DFT results

At the DFT (PBEsol) level, thallium arsenic selenide [R3m] (remark: doubtful: the gap is so narrow that the bands may be inverted) shows a harmonic mean of the directional hole effective masses of 0.270 m_0. At the DFT (PBE) level, Ni4Co2FeMn [Pmm2] (+2% strain along [100], no Poisson relaxation) shows a mean NN distance of 2.487 angstrom, a shortest Co–neighbor distance in the first coordination shell of 2.467 angstrom and a maximum distance from Co to its first-shell neighbors of 2.557 angstrom. In the lab, Al (Fm-3m) shows a volume of 16.41 Å³/atom (diffraction). At the DFT (PBEsol) level, body-centered cubic aluminum shows a volume of 16.6 Å^3/atom. Experimentally, ZnSnP2 (I-42d) has a formation enthalpy of -86.6 kJ/mol. According to DFT (PBEsol), chalcopyrite zinc tin phosphide (remark: doubtful: it includes the strain energy of another functional's geometry) has an E_f of -0.19 eV/atom. At the DFT (PBE) level, ordered Sn0.5Ge0.5N [Ima2] ((010) plane strained biaxially by +3%, remaining dimensions unchanged) shows a mean NN distance of 2.004 angstrom, a shortest N–neighbor distance in the first coordination shell of 1.869 angstrom and a maximum distance from N to its first-shell neighbors of 1.962 angstrom. According to PET-OMAD-S (machine-learned potential), W3NbSi8 [Cmmm] has an E_f of -0.47 eV/atom. According to DFT (PBEsol), PdInSi [I4mm] (on the lattice of AuInSi) has a calculated E_gap of 0.00 eV. According to PBE+D3(BJ), In3NSb2 [Immm] has an a of 3.260 angstrom, a length of lattice vector b of 5.388 angstrom, a length of lattice vector c of 15.40 angstrom, a crystal density of 7.391 g/cm3, a mean NN distance of 2.579 angstrom and a shortest In–neighbor distance in the first coordination shell of 2.292 angstrom.